Computed values

rock-salt MgS (Fm-3m), -0.5% uniaxial strain along [001] by PBEsol (remark: without LO-TO splitting) -> highest zone-center phonon frequency 256 cm-1; vs expt.: unstrained MgS (Fm-3m): highest zone-centre phonon 240 cm⁻¹ (infrared spectroscopy)
Sc3Ru2 (P63/m) by PBE (remark: without LO-TO splitting) -> highest zone-center phonon frequency 378 cm-1
AgIn (P4/mmm), +0.5% biaxial strain in the (100) plane by PBEsol (remark: without LO-TO splitting) -> highest zone-center phonon frequency 127 cm-1
ZrCl4 (zirconium tetrachloride) (P2/c), -2.4% biaxial strain in the (001) plane by PBE+D3(BJ) (remark: without LO-TO splitting) -> highest zone-center phonon frequency 397 cm-1
RuO2 (P42/mnm) by PET-OMat-S (machine-learned potential) (remark: without LO-TO splitting) -> highest zone-center phonon frequency 668 cm-1; vs expt.: highest zone-centre phonon 715 cm⁻¹ (rutile, B2g, highest of Raman-active modes only, Raman scattering)
TaSiC2 (P3m1) by MACE-MPA-0 (machine-learned potential) (remark: without LO-TO splitting) -> highest zone-center phonon frequency 737 cm-1
Sc2InGaO6 (R3) by MACE-MPA-0 (machine-learned potential) (remark: without LO-TO splitting) -> highest zone-center phonon frequency 612 cm-1
BaZnC2O6 (R-3m) by MACE-MPA-0 (machine-learned potential) (remark: without LO-TO splitting) -> highest zone-center phonon frequency 1363 cm-1
hcp Au (P63/mmc) by PBE (remark: without LO-TO splitting) -> highest zone-center phonon frequency 130 cm-1
Hf3SnO8 (P-43m) by PBEsol (remark: without LO-TO splitting) -> highest zone-center phonon frequency 713 cm-1
Ta4GeAlC2 (P-6m2) by SevenNet-l3i5 (machine-learned potential) (remark: without LO-TO splitting) -> highest zone-center phonon frequency 577 cm-1
Sr2TiPbO6 (P4/mmm) by MACE-MPA-0 (machine-learned potential) (remark: without LO-TO splitting) -> highest zone-center phonon frequency 721 cm-1
WSe3 (tungsten triselenide) (P4/nmm) by PET-MAD-S 1.6 (machine-learned potential) (remark: without LO-TO splitting) -> highest zone-center phonon frequency 335 cm-1
Nb2O5 (niobium pentoxide) (Pmmn) by r2SCAN+rVV10 (remark: without LO-TO splitting) -> highest zone-center phonon frequency 984 cm-1; vs expt.: Nb2O5 (H, P2/m): highest zone-centre phonon 995 cm⁻¹ (298 K)
HgZnSTe (P-4m2) by PBE+D3(BJ) (remark: without LO-TO splitting) -> highest zone-center phonon frequency 261 cm-1
inverse Heusler Mn2CoAl (F-43m), +2.4% biaxial strain in the (001) plane, other dimensions held by PBEsol (remark: doubtful; without LO-TO splitting) -> highest zone-center phonon frequency 357 cm-1